First-principles data

| Compound | Symmetry | Case | Functional | Remark | Result | measured |
|---|---|---|---|---|---|---|
| Ru4Ta3Ge | Pmmm, #47 | - | r2SCAN | - | mean Bader charge (Ta) 1.28 e; mean Bader charge (Ru) -0.96 e; mean Bader charge (Ge) 0.00 e | - |
| ScY5 | P-62m, #189 | - | r2SCAN | - | mean Bader basin volume (Y) 30.9 Å³; mean Bader basin volume (Sc) 33.8 Å³ | - |
| NbMnCa2O6 | P21/m, #11 | - | r2SCAN+U | - | bulk over shear modulus 1.88; longitudinal sound speed 7.66 km/s; transverse sound speed 4.27 km/s; mean sound speed 4.75 km/s; Debye temperature 622 K; minimum lattice thermal conductivity 1.7 W/(m K) | - |
| LaCuBN | P4/nmm | - | r2SCAN | - | electrons per atom (filled shells, B 2p) 2.2; band centre from the Fermi level (filled shells, B 2p) -3.97 eV; electrons per atom (filled shells, N 2p) 3.9; band centre from the Fermi level (filled shells, N 2p) -4.28 eV | - |
| Cr2Ga2Bi2O9 | Pbam, #55 | - | HSE06 | - | sizes of the largest moments within atomic spheres (Cr) 2.42 μB | - |
| Au2Zn2Ga | Pmmn | - | r2SCAN | - | permittivity at 633 nm (ε1) -18; permittivity at 633 nm (ε2) 11 | - |
| Al5Ni2Sc | Immm, #71 | - | r2SCAN | - | volume 15.5 Å³ per atom | - |
| Rb3Ho(AsO4)2 | P-3m1 | - | r2SCAN | 4f levels left out | theoretical least direct gap 4.74 eV | - |
| SnInRu | P4/nmm, #129 | - | r2SCAN | - | mean Bader charge (Ru) -0.70 e; mean Bader charge (In) 0.45 e; mean Bader charge (Sn) 0.25 e | - |
| Zn7Cu2Pt2 | Imm2, #44 | - | r2SCAN | - | electrons per atom (filled shells, Pt 5d) 9.4; band centre from the Fermi level (filled shells, Pt 5d) -3.59 eV; electrons per atom (filled shells, Cu 3d) 9.8; band centre from the Fermi level (filled shells, Cu 3d) -3.19 eV; electrons per atom (filled shells, Zn 3d) 10; band centre from the Fermi level (filled shells, Zn 3d) -7.57 eV | - |
| CeNaP4O12 | P21/c, #14 | - | r2SCAN+U | - | mean Bader charge (Na) 0.91 e; mean Bader charge (Ce) 2.37 e; mean Bader charge (P) 3.88 e; mean Bader charge (O) -1.57 e | - |
| Ir4La2As3P | P-4m2, #115 | - | r2SCAN | - | colour CIELAB (L*) 73; colour CIELAB (a*) 2; colour CIELAB (b*) 5; colour CIELAB (C*) 6 | - |
| Ir2La4Br | R-3m, #166 | - | r2SCAN+rVV10 | - | mean Bader charge (La) 1.24 e; mean Bader charge (Ir) -2.05 e; mean Bader charge (Br) -0.85 e | - |
| trigonal bismuth trifluoride | - | - | r2SCAN | - | mean Bader basin volume (Bi) 15.3 Å³; mean Bader basin volume (F) 12.0 Å³ | - |
| LuLa2SbO7 | Imma, #74 | antimony-121 Mössbauer spectra | r2SCAN | - | isomer shift against InSb (Sb) 7.93 mm/s; quadrupole coupling (Sb) -4.96 mm/s; field gradient Vzz (Sb) 11.3 ×10²¹ V/m²; field gradient's asymmetry (Sb) 0.30 | - |
| Gd2CN3Cl | Cmmm, #65 | - | r2SCAN | - | electron mass (along c) 0.95 m_e; electron mass (along b) 1.0 m_e; electron mass (along a) 1.1 m_e | - |
| Cu3GeSe3S | Cm, #8 | - | r2SCAN | - | colour CIELAB (L*) 55; colour CIELAB (a*) 5; colour CIELAB (b*) 0.00; colour CIELAB (C*) 5 | - |
| HgMgKCl5 | C2/c, #15 | - | r2SCAN+rVV10 | - | formation energy -1.70 eV per atom | - |
| PbBaO2 | P21/c, #14 | - | r2SCAN | - | r2SCAN gap without the coupling 2.43 eV | - |
| face-centered cubic thorium | - | - | r2SCAN | - | theoretical band gap 0.00 eV | band gap = 0 eV (a metal, no gap) |
| GaIrLa | P63/mmc, #194 | - | r2SCAN | - | states at Fermi level with spin-orbit coupling 0.71 per eV per atom | - |
| TlTmTe2 | R-3m | - | r2SCAN+rVV10 | - | mean Bader charge (Tl) 0.50 e; mean Bader charge (Tm) 1.79 e; mean Bader charge (Te) -1.14 e | - |
| Au2AgY3 | P4/mmm, #123 | - | r2SCAN | - | field gradient Vzz (Ag) 1.79 ×10²¹ V/m²; field gradient's asymmetry (Ag) 0.00 | - |
| PtTeS | C2/m | - | r2SCAN+rVV10 | - | colour CIELAB (L*) 78; colour CIELAB (a*) -1; colour CIELAB (b*) -3; colour CIELAB (C*) 3 | - |
| Mn2ScYSi2 | P4mm, #99 | - | r2SCAN | - | bulk modulus 89 GPa | - |
| Au4Ag2Ba | I4/mmm, #139 | - | r2SCAN | - | interband ε2 (0.5 eV) 23; interband ε2 (0.75 eV) 14; interband ε2 (1 eV) 14; interband ε2 (1.25 eV) 20; interband ε2 (1.5 eV) 30; interband ε2 (2 eV) 17 | - |
| Pd4NiLa2As3 | P-4m2, #115 | - | r2SCAN | - | mean Bader charge (La) 1.63 e; mean Bader charge (Ni) -0.01 e; mean Bader charge (Pd) -0.48 e; mean Bader charge (As) -0.45 e | - |
| PdGeTe3 | C2/m, #12 | - | r2SCAN+rVV10 | - | distance to the next valence band 0.39 eV | - |
| GaIr3La3 | Cmcm, #63 | - | r2SCAN | metallic, and in good metals electrons carry most of the heat | bulk over shear modulus 5.64; longitudinal sound speed 3.40 km/s; transverse sound speed 1.29 km/s; mean sound speed 1.46 km/s; Debye temperature 154 K; minimum lattice thermal conductivity 0.41 W/(m K) | - |
| Mo3TlCs2F12 | C2/m, #12 | - | r2SCAN+U shifted to the HSE06 gap | - | onset of direct absorption at 1 per μm 4.33 eV; theoretical onset above band gap 1.00 eV; onset of direct absorption at 10 per μm 5.70 eV; direct absorption at 589 nm 0.00 per μm; efficiency of an ideal solar cell 0.5 μm thick by direct absorption 0.2 % | - |
| PuU2O6 | Immm, #71 | - | r2SCAN+U | - | site moments (U) 1.64 μB; site moments (Pu) 3.83 μB | - |
| Ag2Cs2Cl5 | P4/mmm, #123 | - | r2SCAN+rVV10 | - | field gradient Vzz (Ag) -3.83 ×10²¹ V/m²; field gradient's asymmetry (Ag) 0.00 | - |